Computed values

LDA gives YGaSe<sub>3</sub> [No. 160] a calculated lowest direct bandgap of 0.195 eV.
HSE predicts that GaAl<sub>4</sub>N<sub>2</sub>P<sub>3</sub> [No. 119] (+1.6% biaxial strain parallel to (001), zero out-of-plane strain) has a calculated lowest direct bandgap of 0.690 eV, a strain-induced change in total energy of 7.018 meV atom⁻¹ and a mean biaxial stress (tension positive) of 4.324 GPa.
r²SCAN predicts that Pb<sub>3</sub>MgSe<sub>4</sub> [No. 123] has a calculated lowest direct bandgap of 0.594 eV.
ωB97X predicts that CsCdAs [No. 12] has a calculated lowest direct bandgap of 4.769 eV.
DD-RSH-CAM predicts that LaYTa<sub>2</sub>O<sub>8</sub> [No. 3] (biaxially strained by +1.2% in the (001) plane) has a calculated lowest direct bandgap of 7.063 eV.
DD-RSH-CAM predicts that YLuO<sub>3</sub> [No. 155] has a calculated lowest direct bandgap of 7.495 eV.
TASK gives InGaAl2N4 [R-3m] (-1% uniaxial strain along [0001]) a calculated lowest direct bandgap of 4.022 eV.
HSE gives zinc aluminum selenide [No. 121] a calculated lowest direct bandgap of 3.094 eV. Experimentally, ZnAl2Se4 (I-4) has a band gap of 3.52 eV (13 K, optical energy gap).
DD-PBE0 predicts that ordered In<sub>0.5</sub>Al<sub>0.5</sub>N [No. 166] (external pressure of 7.5 GPa) has a calculated lowest direct bandgap of 3.658 eV. Experimentally, In0.5Al0.5N (alloy, wurtzite, P63mc) has an optical gap of 2.56 eV (film, sputtered on sapphire, degenerate n-type 10^20-10^21 cm-3, Burstein-Moss shifted).
r²SCAN predicts that MgCd2O3 [P-3m1] (+1.5% biaxial strain in the (0001) plane, other dimensions held) has a calculated lowest direct bandgap of 1.125 eV.
r2SCAN+D3(BJ)-ATM gives aluminum phosphate [No. 4] a calculated lowest direct bandgap of 6.348 eV.
B3LYP gives Ba<sub>3</sub>Zn<sub>2</sub>P<sub>4</sub> [No. 12] a calculated lowest direct bandgap of 0.869 eV.
BLYP predicts that ordered Mg<sub>0.75</sub>Zn<sub>0.25</sub>O [No. 47] (external pressure of 16 GPa) has a calculated lowest direct bandgap of 3.901 eV.
mBJ gives aluminum monoxycarbide [No. 122] a calculated lowest direct bandgap of 3.376 eV.
DD-PBE0 gives ordered Cd<sub>0.625</sub>Hg<sub>0.125</sub>Zn<sub>0.25</sub>S [No. 156] a calculated lowest direct bandgap of 1.863 eV.
HSE gives AuCu<sub>2</sub>SbS<sub>4</sub> [No. 121] (remark: doubtful) a calculated lowest direct bandgap of 0.529 eV.
evGW0@r2SCAN gives Bi<sub>3</sub>AsS<sub>6</sub> [No. 160] a calculated lowest direct bandgap of 0.861 eV.
LDA predicts that NaNCO [R-3] has a calculated lowest direct bandgap of 4.957 eV.
LDA gives NbPtGa [No. 216] (uniaxial strain ∥ [001]: +2%) a calculated lowest direct bandgap of 0.324 eV.
r²SCAN predicts that ScAsS<sub>3</sub> [No. 161] has a calculated lowest direct bandgap of 1.916 eV.
SOGGA11 predicts that RbNbSe<sub>3</sub> [No. 36] (biaxially strained by +2% in the (001) plane) (remark: doubtful: it relaxed to a cell whose proportions differ from the given one's by over 8%) has a calculated lowest direct bandgap of 0.364 eV.
DD-r2SCANH gives ordered Al<sub>0.25</sub>Sc<sub>0.25</sub>In<sub>0.5</sub>N [No. 12] a calculated lowest direct bandgap of 3.316 eV.
DD-r2SCANH gives ordered Mg<sub>0.5</sub>Zn<sub>0.5</sub>O [No. 31] (biaxially strained by +0.8% in the (001) plane) a calculated lowest direct bandgap of 4.710 eV. When Mg0.5Zn0.5O (alloy, P63mc) is measured, the band gap is 4.5 eV (film).
TM predicts that Ca2PtSe [P4/mmm] has a calculated lowest direct bandgap of 1.055 eV.